Within DFT-r2SCAN, Sr2RuTaO6 [No. 123] ((001)-plane biaxial strain: +1.6%) is found to have a V/N of 13.1 A^3/atom. WSSe [No. 160] (under an applied pressure of 2 GPa) was studied in GFN1-xTB (tight binding), where its V/N equals 17.1 A^3/atom. Within DFT-PBEsol, NbTi3O8 [No. 186] is found to have a V/N of 11.6 A^3/atom. Within rigid-ion Morse (force field), BST50 [No. 6] (remark: doubtful) is found to have a V/N of 12.4 A^3/atom. TaVO5 [No. 10] was studied in DFT-PBEsol, where its V/N equals 12.5 A^3/atom. Experimentally, TaVO5 (Pnma) has a volume of 16.19 Å³/atom (diffraction). Within GFN1-xTB (tight binding), anatase titanium dioxide ((100)-plane biaxial strain: +1.6%) is found to have a V/N of 10.3 A^3/atom. Experimentally, unstrained TiO2 (I41/amd) has a volume of 11.37 Å³/atom (298 K, diffraction). Within DFT-PBEsol, PbZn4Se5 [No. 139] is found to have a V/N of 20.6 A^3/atom. CaSrTi2O6 [No. 123] (under an applied pressure of 1.5 GPa) was studied in DFT-PBE, where its V/N equals 11.9 A^3/atom. Within DFT-PBE, BiTiO3 [No. 221] is found to have a V/N of 12.5 A^3/atom. Within DFT (LDA), hcp cadmium [No. 194] (under an applied pressure of 4 GPa) is found to have a V/N of 19.4 A^3/atom. Measurements on Cd (P63/mmc) at ambient pressure find a volume of 21.59 Å³/atom (diffraction). CdMg2Sb2 [No. 164] was studied in DFT-PBE, where its V/N equals 27.6 A^3/atom. MgZn3O4 [No. 121] was studied in DFT-PBEsol, where its V/N equals 11.8 A^3/atom. Within MS2, TaPtSi [No. 216] is found to have a V/N of 17.5 A^3/atom. Within MACE-MPA-0 (machine-learned potential), Si2TiO6 [No. 139] is found to have a V/N of 8.2 A^3/atom. Within DFT-PBE, TiSi2N4 [No. 9] is found to have a V/N of 10.6 A^3/atom. B2 cobalt aluminide [No. 221] (under an applied pressure of 3 GPa) was studied in DFT-PBE, where its V/N equals 11.4 A^3/atom. Within MACE-MPA-0 (machine-learned potential), Cs2FeCdSi6N6 [No. 225] is found to have a V/N of 29.4 A^3/atom. Within DFT-PBE, gamma titanium aluminide (under an applied pressure of 6 GPa) is found to have a V/N of 15.4 A^3/atom. Within DFT-PBEsol, HfSi2N4 [No. 11] is found to have a V/N of 12.2 A^3/atom. Within DFT-r2SCAN, HfZrTi2O8 [No. 3] is found to have a V/N of 11.3 A^3/atom. Within DFT-PBE, MgZnSSe [No. 25] is found to have a V/N of 23.4 A^3/atom. YAlSi2O7 [No. 5] was studied in DFT-PBE, where its V/N equals 11.2 A^3/atom. CdZnSe2 [No. 186] ((0001)-plane biaxial strain: +1.5%) was studied in Stillinger-Weber (force field), where its V/N equals 25.6 A^3/atom. Within DFT (LDA), Sr2ZrRuO6 [No. 123] (remark: doubtful) is found to have a V/N of 12.6 A^3/atom.